Formula  Space group  Case  observed  Theory  Remark  Bulk modulus B [GPa]
beta-HgS  F-43m  -  HgS (α (cinnabar), P3121): bulk modulus 19.4 GPa (298 K)  PW91  -  51
beta-Zr  Im-3m  -  Zr (P63/mmc): bulk modulus 89.24 GPa (298 K)  DFT (PBEsol)  -  97
cinnabar CdTe  P3121  on the lattice of HgTe  unstrained CdTe (zincblende, F-43m): bulk modulus 42 GPa  DFT (PBEsol)  doubtful  36
CaTe  P63/mmc  -  CaTe (rocksalt, Fm-3m): bulk modulus 41.8 GPa  MACE-MPA-0 (machine-learned potential)  -  28
MnFeCo2Ni4  Pmm2  -  -  MEAM (force field)  -  194
CdZnS2  P3m1  -  -  PET-OMAD-S+D3(BJ) (machine-learned potential)  -  71
MgMnSSe  R3m  -  -  MACE-MPA-0 (machine-learned potential)  not the ground state  72
FePtNi2  Pmma  -  -  EAM (force field)  -  182
FeCoNi  P3m1  -  FeCoNi (alloy, Fm-3m): bulk modulus 177 GPa (from single-crystal sound velocities)  MACE-MPA-0 (machine-learned potential)  -  163
wurtzstannite AZTS  -  -  -  DFT (PBEsol)  -  65
ZrTi2PdSi4  Pm  -  -  PET-OMat-S (machine-learned potential)  -  134
NbSnS4  P-3m1  -  -  r2SCAN+rVV10  -  41
ScAsSe2Te  R3m  -  -  PET-OMat-S+D3(BJ) (machine-learned potential)  -  46
BAl3Sb2As2  Amm2  -  -  MACE-MPA-0 (machine-learned potential)  -  62
SnSiO4  F-43m  -  -  rev-vdW-DF2  -  98
half-Heusler lithium zinc arsenide  F-43m  -  -  DFT (PBEsol)  -  60
Fe2Pt3Ni3  Cmmm  -  -  EAM (force field)  -  193
Fe3Co5  Pmm2  -  -  EAM (force field)  -  193
Ru3RhN  Pm-3m  -  -  PET-OMat-S (machine-learned potential)  -  275
NaScBi2As2  Pmm2  -  -  PET-OMat-S (machine-learned potential)  -  34
InSe (indium(II) selenide)  Pnnm  lattice parameters set to InS values  unstrained InSe (phase not stated): bulk modulus 24 GPa  PET-OMAD-S (machine-learned potential)  -  56
KLaRu2O6  Amm2  -  -  DFT (PBEsol)  -  170
CsRbHfF6  P3m1  -  -  PET-MAD-S 1.6 (machine-learned potential)  -  27
HfGe2WO8  Cmm2  -  -  MACE-MPA-0 (machine-learned potential)  -  186
In2GaN3  P3m1  -  -  DFT (PBEsol)  -  146
rock salt mercury(II) telluride  Fm-3m  -  HgTe (cubic ZnS type, F-43m): bulk modulus 44 GPa (mean cation polyhedral modulus, equals crystal's by symmetry)  PET-OMat-S (machine-learned potential)  -  51
PdNi3Si4  Pmc21  -  -  SevenNet-l3i5 (machine-learned potential)  -  162
Y3AlIn2N6  P31m  -  -  PET-OMat-S (machine-learned potential)  -  118
Al3PAs2  P3m1  -  -  DFT (PBEsol)  -  77
BaLa2Zr  P-6m2  -  -  PET-OMat-S (machine-learned potential)  -  22
WC-type vanadium(III) nitride  -  -  VN (B1, Fm-3m): bulk modulus 268 GPa (film on MgO substrate, may not reflect bulk value)  DFT (PBE)  -  332
Ti2CoNiGe2  Pmn21  -  -  PET-OMat-S (machine-learned potential)  -  155